DFT results

MeSn(NMe2)2(NHiPr) at 150 °C; B3LYP-D3(BJ) saddle energies with OrbMol vibrations in transition-state theory and a hole-coating simulation; log10 of the dose required to coat the hole (Pa·s) 1.51; log10 of the fractional coverage of the slower surface -3.14
AcPd [Fm3̄m]; PBE; density ρ 9.05 g/cc; decomposition energy (negative if stable) 29 meV/atom; energy of cohesion 4.47 eV per atom; density of states at the Fermi level 0.55 per eV per atom
AcRh₃B₂ [P6/mmm]; r2SCAN; calculated energy band gap 0.00 eV
Tb₃Th₃Al₁₂H [P3m1], spin polarisation off; r2SCAN; formation enthalpy -0.51 eV per atom
Al(CN)₃ [Fm3̄m]; r²SCAN+rVV10; formation enthalpy -0.03 eV per atom
strained GaIn₃Sb₄ with ε = −2%; golden rule on k·p from HSE with spin-orbit coupling, exact exchange interpolated by composition; coefficient of radiative recombination (B) 1.18 10⁻¹⁰ cm³/s
SrSn₂S₃ [I4/mmm]; r2SCAN; density ρ 4.53 g/cc; energy of cohesion 3.93 eV per atom
Gd₃Pt [Pnma], hydrogen interstitial (Hᵢ); r2SCAN; E_bind (single H interstitial) 0.87 eV; ΔV on adding one H atom 1.3 Å3; change in total magnetization of the cell upon insertion of one H atom -0.57 Bohr magnetons
CeIr₂Be₂ [I4/mmm]; r2SCAN; net magnetic moment μ 0.16 μB/atom
SnS:Na (N_Na = 10^18.8 cm⁻³, T_growth = 375 °C, anion share = 1); VASP (PBEsol with hybrid band edges); log10 of the hole concentration in cm⁻³ 18.93; acceptor ionization energy E_A 0.00140 eV; log10 concentration at the solubility limit (at./cm³) 19.94; thermodynamic supersaturation -0.305 eV
ThGeSi [I4̄m2], spin polarisation off; r²SCAN+rVV10; density ρ 8.59 g/cc; energy of cohesion 5.69 eV per atom; density of states at the Fermi level 0.693 per eV per atom
Hf₄Ge₅Sb₃ [P4mm]; r2SCAN; V/N 20.2 Å³ per atom
CsMnO₄ [F4̄3m]; r2SCAN; formation enthalpy -1.56 eV per atom
Cu₂O:Na (N_Na = 10^18.5 cm⁻³, T_growth = 690 °C, anion share = 1); our DFT code (r²SCAN); log₁₀ of the concentration of compensating charges in cm⁻³ 14.62
Zn₂Th₅As₂N₆ [R3̄m]; r2SCAN; net magnetic moment μ 0.00 μB/atom
AlN: AlN with 1 Sc and 2 H added, and 1 Al removed, in charge state +2, structure b56cad; r2SCAN; E − E_initial -1.11 eV
B2 ScAg; PBE; net magnetic moment μ 0.00 μB/atom
W₄MoC₅ [R3̄m]; r2SCAN; formation enthalpy -0.09 eV per atom
MnAu₄ [I4/m]; r2SCAN; net magnetic moment μ 0.87 μB/atom; vs experiment: saturation moment per atom 0.83 μB (Ni4Mo type, extrapolated to 0 K)
TlBiCl₆ [C2/m]; HSE06; calculated smallest direct gap 2.71 eV
rock-salt AgCl; r²SCAN+rVV10; V/N 20.8 Å³ per atom; vs experiment: volume 21.33 Å³/atom (diffraction)
Ba3Pb5 [Cmcm], (111) surface; PBE; E_vac − E_F 2.55 eV
Si: silicon with 1 C, 1 F and 1 H added, and 2 Si removed, structure 7af615; our DFT code (PBEsol); E − E_initial -1.69 eV
singly negative NV centre in zinc-blende SiC with a lattice strain of (+2, +2, +2)% and a nuclear spin bath of 2.7% ¹³C and 7% ²⁹Si; r²SCAN hyperfine tensors in a cluster-correlation expansion; T2* (Ramsey) 0.293 µs; transverse relaxation time T_2 1.02 ms
Al₃InAs₄ (1.5 µm, 1e15 cm⁻³ doping); PBEsol; formation energy relative to the binaries 8.6 meV/atom
Li3OI [P63/mmc]; r²SCAN+rVV10; V/N 17.6 Å³ per atom
Me2Si(NMe2)2 at 280 °C; B3LYP-D3(BJ) energies with OrbMol vibrations in transition-state theory; log10 of the oxide selectivity 8.78
Pb₂ZnWO₆ [Fm3̄m]; r2SCAN; formation enthalpy -1.77 eV per atom
Nd₂CuAgPb₂ [P3m1]; PBEsol (remark: 4f moments left out); net magnetic moment μ 0.00 μB/atom
LiGa3O5 [C2/m]; r2SCAN; V/N 9.8 Å³ per atom
Ni₂IrZn₂ [C2/m]; r2SCAN (remark: the magnetic order is undecided); net magnetic moment μ 0.16 μB/atom
YAuTe₂ [C2/m]; r²SCAN+rVV10; calculated smallest direct gap 1.67 eV